Q: What does r2SCAN meta-GGA give for Li2BaF4 (No. 125)?
A: The formation energy is -3.5 eV per atom.

Task: estimate the r2SCAN+U result for Na2LiFeF6 (No. 225).
Answer: formation energy -2.9 eV per atom

Task: estimate the r2SCAN+rVV10 result for SiHF3 (Cmc21).
Answer: formation energy -2.5 eV per atom

Task: estimate the r2SCAN meta-GGA result for YFe2N2 (No. 164).
Answer: formation energy -0.6 eV per atom

Q: What does r2SCAN meta-GGA give for pyroxene-type BiGaO3?
A: The formation energy is -1.7 eV per atom.

Q: What does r2SCAN+U give for CdZn2V6O12 (No. 15)?
A: The formation energy is -2.3 eV per atom.

Task: estimate the r2SCAN meta-GGA result for RbInH2 (No. 63).
Answer: formation energy -0.2 eV per atom

Task: estimate the r2SCAN meta-GGA result for NpCoB4 (No. 139).
Answer: formation energy -0.5 eV per atom

When La2O2S (P-3m1) is measured, the formation enthalpy is -1724 kJ/mol (powder, average of compiled experimental values).
Q: What does r2SCAN meta-GGA give for lanthanum oxysulfide (No. 58)?
A: The formation energy is -3.4 eV per atom.

Q: What does DFT (PBE) give for LaIrS3 (No. 62)?
A: The formation energy is -1.3 eV per atom.

Q: What does r2SCAN meta-GGA give for LaPd2Ge2 (No. 129) (without spin polarization)?
A: The formation energy is -0.9 eV per atom.

Task: estimate the r2SCAN+U+rVV10 result for MnBr2·2H2O (No. 12).
Answer: formation energy -1.2 eV per atom

Q: What does DFT (PBE) give for Ta4VSiB2 (I4/mcm)?
A: The formation energy is -0.7 eV per atom.

Task: estimate the HSEsol result for YHS (No. 194).
Answer: formation energy -1.8 eV per atom

Task: estimate the DFT (PBE) result for EuGd2O4 (No. 63).
Answer: formation energy -3.2 eV per atom

Task: estimate the r2SCAN+rVV10 result for Rb2K2Al3F13 (No. 10).
Answer: formation energy -3.6 eV per atom